According to PET-OMAD-S (machine-learned potential), CuAlAsBr (I212121) (+1.6% biaxial strain in the (001) plane, other dimensions held) has an E(ε) − E(0) of 2.911 meV atom⁻¹ and a mean in-plane stress σ∥ (positive = tensile) of 1.205 GPa.
According to DFT-PBEsol, intermetallic FeCoPtNi (#47) (+0.8% uniaxial strain along [001]) (remark: doubtful) has a mean carrier speed at the Fermi energy of 3.415 10⁵ m/s and a uniaxial stress σ (positive in tension) of 1.879 GPa.
According to PET-OMat-S (machine-learned potential), intermetallic TiAl (#187) (+0.8% biaxial strain in the (11-20) plane) (remark: without LO-TO splitting) has a maximum zone-center phonon frequency (no LO-TO splitting) of 317 cm⁻¹.
At the rSCAN level, a two-dimensional (2D) nanosheet of tungsten molybdenum sulfide (WMoS4) shows a theoretical minimum direct band gap of 1.932 eV.
According to PET-OMAD-S (machine-learned potential), rutile TiO2 (#136) (+0.75% shear strain between [100] and [001]) has an E(ε) − E(0) of 0.206 meV atom⁻¹ and a shear stress τ of 0.866 GPa.
At the rev-vdW-DF2 level, Mg3GeO4 (#12) shows a mean distance between the magnesium site and the 4 closest atoms of 2.042 Å.
According to DFT-PBE, cadmium titanium oxide (Cd2TiO4) (#55) has a mass density of 6.473 g/cm^3, an average nearest-neighbour interatomic distance of 2.070 Å, a lattice parameter a of 5.500 Å, a b-axis length of 10.19 Å, a lattice constant c of 3.083 Å and a mean distance between the titanium site and the 6 closest atoms of 2.003 Å.
At the DFT-r2SCAN level, strontium zirconium zinc silicide (SrZrZn4Si4) (#99) (remark: doubtful) shows a density of states N(E) averaged over approximately EF ± 0.2 eV of 0.280 states/eV per atom.
According to MACE-MPA-0 (machine-learned potential), Mg2Cd6S3Se5 (#8) (+1% biaxial strain in the (001) plane) has a mean atomic volume of 28.2 Å³ per atom.
According to PET-OMat-S (machine-learned potential), intermetallic Cs2Ba3Sr3 (#160) (+2% uniaxial strain along [0001]) has a mean atomic volume of 68.1 Å³ per atom.
According to DFT-PBEsol, Mg4S3Te (#156) has an elastic modulus C13 of 35.18 GPa, an elastic modulus C33 of 79.92 GPa, an elastic modulus C44 of 12.38 GPa, a ν_VRH of 0.361, a polycrystalline longitudinal sound velocity of 5.159 km s⁻¹ and a transverse acoustic velocity vT in polycrystalline form of 2.406 km s⁻¹.
As measured, unstrained MgSiO3 (enstatite, Pbca) has a band gap of 8.8 eV (300 K, normal-incidence specular reflectance). According to HSE06@PBE, MgSiO3 (R3c) (+3% uniaxial strain along [0001], other dimensions held) has a theoretical minimum direct band gap of 6.461 eV.
According to WC, HfSiO4 (#65) has a conduction-band effective mass of 0.52 m₀.
According to HSE06@PBE, gallium aluminum nitride (GaAlN2) (#160) (+2% biaxial strain in the (11-20) plane) has a theoretical bandgap of 3.61 eV.
As measured, LaAl2 (Fd-3m) has a Debye temperature of 352 K (calorimetric, low-temperature heat capacity). At the DFT-PBEsol level, cubic Laves phase LaAl2 (Fd-3m) shows a polycrystalline longitudinal sound velocity of 5.271 km s⁻¹, a transverse acoustic velocity vT in polycrystalline form of 3.142 km s⁻¹ and a Debye temperature from elastic constants of 370.6 K.
At the DFT (LDA) level, HfZrGe2O8 (#3) (remark: doubtful: it includes the strain energy of another functional's geometry) shows an E_form of -2.86 eV atom⁻¹.
At the r2SCAN+D3(BJ)-ATM level, potassium lanthanum hafnium oxide (KLaHf2O6) (#123) shows an E_form of -3.58 eV atom⁻¹.
Measurements on Al4GeO8 (phase not stated) find a density of 3.63 g/cm³. At the DFT-r2SCAN level, Al4GeO8 (C2/m) shows a mass density of 3.989 g/cm^3, an average nearest-neighbour interatomic distance of 1.794 Å, a lattice parameter a of 11.71 Å, a b-axis length of 2.913 Å, a lattice constant c of 9.145 Å and a conventional unit-cell parameter β of 124.6 deg.
According to DFT-PBEsol, Ru5GeSi2 (#10) (-1% biaxial strain in the (100) plane) (remark: doubtful: the average over energy may be far from the value at the Fermi level itself, and can even change the other way) has a density of states N(E) averaged over approximately EF ± 0.4 eV of 0.757 states/eV per atom.
According to DFT-r2SCAN, Ge2HfTiO6 (#38) has a mean atomic volume of 13.0 Å³ per atom.
At the SevenNet-l3i5 (machine-learned potential) level, PdCo3GeSi3 (#6) (remark: doubtful: it relaxed to a cell whose proportions differ from the given one's by over 8%; without LO-TO splitting) shows a maximum zone-center phonon frequency (no LO-TO splitting) of 405 cm⁻¹.
According to SevenNet-l3i5 (machine-learned potential), Hf3Nb3Al6C10 (P-3m1) has a G_VRH of 116.5 GPa, a modulus of elasticity (Hill average) of 293.9 GPa, an elastic modulus C11 of 373.4 GPa, an elastic modulus C12 of 148.5 GPa, an elastic modulus C13 of 119.7 GPa and an elastic modulus C33 of 330.1 GPa.
At the DFT-r2SCAN level, barium lead zirconium oxide (Ba2PbZrO6) (#123) shows a mean atomic volume of 15.3 Å³ per atom.
According to PET-MAD-S 1.6 (machine-learned potential), TaNbAsP (#44) (+2% biaxial strain in the (001) plane) has an E(ε) − E(0) of 12.63 meV atom⁻¹ and a mean in-plane stress σ∥ (positive = tensile) of 6.057 GPa.
According to PET-OMAD-S (machine-learned potential), Pb2MgS2Se (#156) has a softest optical mode frequency at q = 0 (negative if unstable) of 47.69 cm⁻¹.
According to DFT-PBEsol, cubic SrNbO3 has an E_form of -2.97 eV atom⁻¹.
According to PET-OMat-S (machine-learned potential), Hf2Si3C3Sn2 (#160) has a mean atomic volume of 16.5 Å³ per atom.
At the DFT-r2SCAN level, intermetallic Cu4In3Sn (#25) (-1.2% uniaxial strain along [001]) shows a lattice parameter a of 3.518 Å, a b-axis length of 4.129 Å, a lattice constant c of 9.691 Å, a mass density of 8.461 g/cm^3, an average nearest-neighbour interatomic distance of 2.608 Å and a min. Sn–1NN distance of 2.693 Å.
At the MACE-MPA-0 (machine-learned potential) level, cadmium tin oxide (CdSnO3) (#29) shows a softest optical mode frequency at q = 0 (negative if unstable) of 76.81 cm⁻¹.
According to PET-OMat-S (machine-learned potential), vanadium nickel tin silicide (V4Ni4SnSi3) (#215) has a K0 of 153 GPa.
At the PBE+U level, wurtzite ZnO (P63mc) (+1.6% uniaxial strain along [1-100]) shows an E(ε) − E(0) of 1.094 meV atom⁻¹ and a uniaxial stress σ (positive in tension) of 2.139 GPa.
At the DFT-PBEsol level, niobium molybdenum nitride (NbMoN2) (#164) (+3% biaxial strain in the (0001) plane) shows a mean atomic volume of 10.5 Å³ per atom.